Calculated properties

compound & space group & functional & result & experiment \\
\hline
Sr$_{2}$SiS$_{4}$ & P2$_{1}$, #4 & HSE & computed minimum direct band gap 4.15 eV & Sr2SiS4 (monoclinic P21/m): band gap = 4.35 eV (powder, diffuse reflectance) \\
NaCdMoF6 & P-31c & r2SCAN+U & atomic volume 14.3 Å3/atom & - \\
CsEuBr$_{2}$Cl & Pnma, #62 & r2SCAN+rVV10 & D$_{calc}$ 4.27 g/cm³; decomposition energy ΔE$_{d}$ (compound minus competing phases) 32 meV atom⁻¹; energy of cohesion 3.85 eV/atom & - \\
Zr$_{4}$W$_{3}$ & P6/mmm, #191 & GGA-PBE & E$_{f}$ 0.00 eV/atom & - \\
BaZn(O2)2 & I-42d & DD-r2SCANH with spin-orbit coupling & computed E$_{gap}$ 6.64 eV & - \\
Sr$_{8}$NiSn & C2, #5 & r²SCAN & site magnetic moment (max.) 0.46 Bohr magnetons; magnetization 0.00 T; magnitude of the spin polarization at the Fermi level 0.0 %; FM stabilisation energy against the most favourable competing order -28 meV per magnetic atom & - \\
Pb$_{2}$AlTaO$_{6}$ & Fm$\bar{3}$m, #225 & DD-r2SCANH with spin-orbit coupling & smallest vertical gap relative to the band gap E$_{g}$, both from DD-r2SCANH 0.00 eV & - \\
MgB4N4 & P-3m1 & GGA-PBE & D$_{calc}$ 3.38 g/cm³; decomposition energy ΔE$_{d}$ (compound minus competing phases) 359 meV atom⁻¹; energy of cohesion 6.05 eV/atom & - \\